Computed values

HSE06 gives magnesium heptaboride (space group Imma, orthorhombic) a computed max. energy gap near EF of 2.156 eV and a computed highest occupied to lowest unoccupied eigenvalue gap of 2.156 eV. When MgB7 (Imma) is measured, the band gap is 1.9 eV (single crystal, UV-vis spectroscopy). r²SCANh predicts that a S_{N} center (4-fold site) in LiCaMgSiN₃ (space group C2/m, monoclinic) (sublattice concentration 1/12) has a computed max. energy gap near EF of 2.474 eV, a computed highest occupied to lowest unoccupied eigenvalue gap of 1.340 eV, a M_tot per cell of 1 μB and a max. atomic spin moment ms of 0.068 μB. Experimentally, LiCaMgSiN3 (C2/m) has a band gap of 4.6 eV (powder, doped, UV/vis reflectance edge). evGW0@r²SCAN gives a Ti_{Mg} center in normal spinel magnesium aluminate (sublattice concentration 1/8) a computed max. energy gap near EF of 5.284 eV and a computed highest occupied to lowest unoccupied eigenvalue gap of 3.024 eV. r²SCAN predicts that H substituting for O (5-fold site) in YAlO3 (space group Pnma) (4.17% H) has a computed max. energy gap near EF of 4.581 eV and a computed highest occupied to lowest unoccupied eigenvalue gap of 1.026 eV. HSE06 predicts that a neutral Ga-on-Se antisite (site 3 of 4) in a sheet of In7GaSe8 (32-atom cell) (remark: doubtful) has a computed max. energy gap near EF of 0.601 eV, a M_tot per cell of 0.000 μB and a max. atomic spin moment ms of 0.000 μB. HSE06 predicts that a Cuᵢ (q = 0) center in melilite-type Sr₂MnSi₂O₇ (48-atom supercell) has a computed max. energy gap near EF of 2.096 eV, a computed highest occupied to lowest unoccupied eigenvalue gap of 2.096 eV, a M_tot per cell of 19 μB and a max. atomic spin moment ms of 4.251 μB. CAM-B3LYP predicts that a V_{Ga} (q = 0) center in CuGaCl₂I₂ (space group P1, triclinic) (36-atom supercell) (remark: doubtful) has a computed max. energy gap near EF of 2.812 eV and a computed highest occupied to lowest unoccupied eigenvalue gap of 2.812 eV. r²SCAN predicts that a neutral H interstitial in LuPb2SbO6 (space group C2/m) (30-atom cell) (remark: doubtful: the cell's symmetry or starting geometry may have kept it from a lower structure) has a computed max. energy gap near EF of 1.361 eV and a computed highest occupied to lowest unoccupied eigenvalue gap of 0.749 eV. HSE06 gives a Na_{Ga} center in delafossite copper gallium oxide (with 25% sodium) a computed max. energy gap near EF of 1.115 eV, a computed highest occupied to lowest unoccupied eigenvalue gap of 0.000 eV, a M_tot per cell of 2 μB and a max. atomic spin moment ms of 0.470 μB. As measured, undoped CuGaO2 (R-3m) has a band gap of 2.55 eV (powder, optical absorption). MS0 predicts that an As_{P} center in a sheet of NaAlP₂Se₆ (with 7.14% arsenic) has a computed max. energy gap near EF of 2.630 eV and a computed highest occupied to lowest unoccupied eigenvalue gap of 2.630 eV. evGW0@r²SCAN predicts that a Ti_{Si} center in chalcopyrite magnesium silicon phosphide (space group I-42d, tetragonal) (sublattice concentration 1/8) has a computed max. energy gap near EF of 2.140 eV and a computed highest occupied to lowest unoccupied eigenvalue gap of 2.140 eV. As measured, undoped MgSiP2 (chalcopyrite, I-42d) has a band gap of 2.34 eV (UV-vis-NIR transmittance). MGGAC predicts that an Al_{Zn} center (site 4 of 4) in Zn₄STe₃ (space group Cm, monoclinic) (with 12.5% aluminum) has a computed max. energy gap near EF of 1.866 eV and a computed highest occupied to lowest unoccupied eigenvalue gap of 0.000 eV. B3PW91 gives a neutral Se vacancy (4-fold site) in Bi2Se3 (space group P-1) (30-atom cell) a computed max. energy gap near EF of 1.496 eV and a computed highest occupied to lowest unoccupied eigenvalue gap of 1.496 eV. As measured, undoped Bi2Se3 (tetradymite, R-3m) has a band gap of 0.27 eV (298 K). r²SCANh predicts that a S_{O} center (next to 1 Ca and 2 Sn) in K₂CaSnO₄ (space group P2/m, monoclinic) (sublattice concentration 1/16) has a computed max. energy gap near EF of 3.401 eV and a computed highest occupied to lowest unoccupied eigenvalue gap of 3.401 eV. evGW@r²SCAN gives a Na_{Li} center in layered lithium niobite (with 25% sodium) (remark: doubtful) a computed max. energy gap near EF of 2.645 eV. DD-PBE0 gives Sm substituting for La (site 2 of 4) in LaP2 (space group Cc) (1 in 8) (remark: doubtful) a computed max. energy gap near EF of 0.320 eV.